Within r²SCAN+rVV10, LaMg3Sb3 (P63/mmc, no. 194) is found to have a magnetic moment of 0.0 μB/atom.
Within r²SCAN+U, VTcCl4F2 (C2/m, no. 12) is found to have a density of 3.24 g/cm³ and an energy above competing phases of 51 meV/atom.
Within r²SCAN+rVV10, La2TeI2 (R-3m) is found to have a density of 5.67 g/cm³, an energy above competing phases of -5 meV/atom, a cohesive energy of 4.51 eV/atom and a states at Fermi level of 0.51 per eV per atom.
Within DFT (PBE), Nd2Tl (P63/mmc, no. 194) is found to have a formation energy of -0.3 eV/atom.
CuVO(PO4) (Cc, no. 9) was studied in r²SCAN+rVV10, where its calculated least direct gap equals 0.21 eV.
Within PBEsol+DMFT at 600 K, paramagnetic, Mn2As2O5 (C2) (double counting: following, kelvin: 600) is found to have a gap of the paramagnet by DMFT of 4.3 eV, a paramagnet's largest lasting local moment along one axis by DMFT of 4.8 μB and a largest instantaneous local moment along one axis by DMFT of 4.85 μB.
Within r²SCAN+rVV10, NaGaO2 (I-42d, no. 122) is found to have a formation energy of -2.1 eV/atom.
Measurements on AgAlS2 (I-42d) find a band gap of 3.13 eV (single crystal, room-temperature gap). Measurements on AgAlS2 (chalcopyrite, I-42d) find a density of 3.94 g/cm³. Within HSE06 hybrid DFT, AgAlS2 (Pmn21) is found to have a calculated least direct gap of 1.44 eV, a density of 3.79 g/cm³ and an energy above competing phases of 167 meV/atom.
K2C2O5 (C2, no. 5) was studied in HSE06 hybrid DFT, where its calculated least direct gap equals 6.94 eV.
KCuP (P63/mmc, no. 194) was studied in r2SCAN meta-GGA, where its formation energy equals -0.3 eV/atom.
H3P2O2Cl3 (Cm) was studied in r²SCAN+D4, where its density equals 1.80 g/cm³ and its energy above competing phases equals 81 meV/atom.
Within r²SCAN's bands with HSE06's correction to the gap (with spin-orbit coupling), AgHgAsTe3 (Cc, no. 9) (temperature: 300, doping: 20) is found to have a calculated band gap with spin-orbit coupling, negative for an overlap of 0.99 eV.
Within HSE06 hybrid DFT, Na2ScAgBi2 (P-4m2, no. 115) is found to have a calculated least direct gap of 1.24 eV and a calculated band gap with spin-orbit coupling of 0.96 eV.
Within r2SCAN meta-GGA, ThPtSn (F-43m, no. 216) is found to have a density of 11.55 g/cm³ and a cohesive energy of 6.14 eV/atom.
Pb2OI2 (C2/m) was studied in HSE06 hybrid DFT, where its calculated least direct gap equals 2.99 eV.
When SrPd2 (Fd-3m) is measured, the volume is 19.97 Å³/atom (diffraction). cubic Laves phase SrPd2 (Fd-3m, no. 227) was studied in r2SCAN meta-GGA, where its volume equals 20 Å³/atom.
Ruddlesden-Popper Sr3Cr2O7 (I4/mmm) was studied in r2SCAN meta-GGA, where its calculated band gap equals 0.0 eV.
Within r²SCAN+D4, S2O3Br3 (P1, no. 1) is found to have a density of 2.74 g/cm³.
Ca2DyPt7P3 (I-4m2, no. 119) was studied in r2SCAN meta-GGA, where its volume equals 17 Å³/atom.
Within r²SCAN+D4, HgIBr (P213, no. 198) is found to have a volume of 39 Å³/atom.
Within r²SCAN+rVV10, NbSbTe2 (P-3m1, no. 164) is found to have a formation energy of -0.3 eV/atom.
Within r²SCAN+U, Ruddlesden-Popper Sr3Fe2O6 is found to have a Debye mean of the sound speeds of 3.78 km/s, a highest sound speed in any direction of 7.07 km/s, a lowest sound speed in any direction of 2.42 km/s, an acoustic impedance of a polycrystal of 32.2 MRayl and a least lattice thermal conductivity at 300 K by Cahill's model of 1.08 W/(m K).
Within r²SCAN+rVV10, ScAlCO (P-3m1, no. 164) is found to have a magnetic moment of 0.0 μB/atom.
Within r2SCAN meta-GGA, Li5Nd4LuSe2S8 (P1) (remark: 4f moments left out) is found to have a magnetic moment of 0.0 μB/atom.